Calculated properties

SiH4 (C2/c) | vdW-DF3-opt1 | theoretical lowest direct bandgap: 6.130 eV
ScTaO4 (Cmmm), +2% uniaxial strain along [010] | GW (G0W0 from LDA) | theoretical lowest direct bandgap: 4.337 eV
ThSnS3 (P21/m, #11) | HSE06 hybrid DFT | theoretical lowest direct bandgap: 1.617 eV
C2HgN2 (I-42d, #122), shear strain of +3% between the [110] and [001] directions | HSE06+D3 | theoretical lowest direct bandgap: 6.485 eV | hole effective mass (harmonic mean over directions): 2.358 m_e | energy relative to the unstrained structure: -0.099 meV per atom | shearing stress: 0.130 GPa
C6H12N2S4 (P-1, #2), at a pressure of 2 GPa | rVV10 | theoretical lowest direct bandgap: 0.468 eV
LaSO (Cmce, #64), under biaxial strain of -1.2% in the (010) plane | PBE0@PBE | theoretical lowest direct bandgap: 4.021 eV
Cd3Zn2Te4Se (Cm, #8), at a pressure of 6 GPa | HSE06 hybrid DFT | theoretical lowest direct bandgap: 1.857 eV | hole effective mass (harmonic mean over directions): 0.254 m_e
Al5Ga3N8 (C222, #21), +1.5% [100] uniaxial strain | mBJ | theoretical lowest direct bandgap: 3.754 eV
PbHfO3 (P21/m, #11), fixed PbTiO3 cell | B1WC | theoretical lowest direct bandgap: 3.347 eV; vs measured: unstrained PbHfO3 (perovskite, Pbam): band gap = 3.4 eV (optical measurement)
Hf4Se5S3 (Pm, #6), Pm ordered phase, 50% dissimilar pairs | RS-DDH | theoretical lowest direct bandgap: 1.185 eV
C10H6Al2F4N4 (C2/m, #12) | HISS | theoretical lowest direct bandgap: 5.318 eV | hole effective mass (harmonic mean over directions): 3.256 m_e
CuAgAl2S3Te (Cm, #8) | rMS-RPBEl | theoretical lowest direct bandgap: 1.329 eV
Cd3Pb3Se2Te4 (Cm, #8), fixed Cd3Hg3Se2Te4 cell | HSE06 hybrid DFT | theoretical lowest direct bandgap: 1.351 eV
Nb2Re2S7Te (Pm), +1.5% uniaxial strain along [010] | HSE06+D3 | theoretical lowest direct bandgap: 1.557 eV | energy relative to the unstrained structure: 3.071 meV per atom | uniaxial stress (tension positive): 2.967 GPa
BaSr2Zn3O6 (C2, #5) | r²SCAN+rVV10 | theoretical lowest direct bandgap: 2.720 eV
C14H12Ag2F6N4O4 (P-1, #2) | DD-PBE0 | theoretical lowest direct bandgap: 6.162 eV